Simulation summary

1. Pa2KCsSe6 in P-6m2, No. 187: HSE06 calculated minimum direct band gap 1.32 eV
2. W2Ta2K3O12 in P4/mmm, No. 123: r2SCAN density ρ 7.12 g cm⁻³, E_hull (compound itself excluded from the hull) 25 meV per atom, cohesive energy 6.24 eV per atom, DOS at E_F 0.13 per eV per atom
3. ZnGaSbTe in Cm: HSE06 calculated minimum direct band gap 1.38 eV
4. OsCrNa2O6 in R-3, No. 148: r2SCAN volume per atom 11 Å^3/atom
5. Mn4AsCl5 in P-1, No. 2: r²SCAN+U+rVV10 maximum local magnetic moment 4.35 Bohr magnetons, magnetic energy difference ΔE = E_other − E_FM (lowest-energy other order) -88 meV per magnetic atom
6. OsMnCd2O6 in P2_1/m, No. 11: r2SCAN E_f -1.4 eV per atom
7. CsCl-type AlGd in Pm-3m, No. 221: r2SCAN magnetization M 0.0 μB per atom
8. monoclinic VO2 in P2_1/c, No. 14: r²SCAN+U volume per atom 10 Å^3/atom; vs experimental value: volume = 9.79 Å³/atom (diffraction)
9. LuLiCs2Cl6 in Fm-3m, No. 225: r²SCAN+rVV10 density ρ 4.01 g cm⁻³, E_hull (compound itself excluded from the hull) -27 meV per atom, cohesive energy 4.08 eV per atom
10. Cs2CuFeO4 in I-4: r²SCAN+U E_f -1.4 eV per atom
11. Ni2Rb3Br7 in I4/mmm, No. 139: r2SCAN magnetization M 0.0 μB per atom
12. MoScLa2O6 in R-3, No. 148: r2SCAN E_f -3.3 eV per atom
13. CuFeO2 in Pna21: r2SCAN density ρ 5.44 g cm⁻³, E_hull (compound itself excluded from the hull) 97 meV per atom, cohesive energy 4.71 eV per atom; vs experimental value: CuFeO2 (delafossite, R-3m): density = 5.503 g/cm³ (calculated from lattice constants, X-ray cell)
14. LuNaO2 in C2/m, No. 12: r2SCAN magnetization M 0.0 μB per atom
15. Nb2Ti in P4/nmm, No. 129: PBE magnetization M 0.0 μB per atom
16. Pt6Rh3B in R3m, No. 160: r2SCAN volume per atom 14 Å^3/atom
17. TaNaO3 in R-3, No. 148: r2SCAN magnetization M 0.0 μB per atom
18. CuGe2P3 in Imm2, No. 44: r2SCAN E_f -0.1 eV per atom
19. TaGaPb2O6 in Fm-3m, No. 225: r2SCAN magnetization M 0.0 μB per atom
20. Sn3As2 in P-3m1, No. 164: r2SCAN density ρ 5.41 g cm⁻³, E_hull (compound itself excluded from the hull) 80 meV per atom, cohesive energy 3.09 eV per atom, DOS at E_F 0.106 per eV per atom
21. CdAl2Se4 in Fd-3m: r2SCAN incompressibility 71 GPa; vs experimental value: CdAl2Se4 (tetragonal, chalcopyrite type, I-4): bulk modulus = 52.1 GPa (Birch-Murnaghan fit)
22. Nb5Rh2Pt in Pmm2: PBE volume per atom 17 Å^3/atom
23. Mg(HSO4)F in Cc: r²SCAN+rVV10 volume per atom 11 Å^3/atom
24. BeCoO2 in I-42d: r²SCAN+U maximum local magnetic moment 2.44 Bohr magnetons, μ_0M_s 0.00 T, magnetic energy difference ΔE = E_other − E_FM (lowest-energy other order) -75 meV per magnetic atom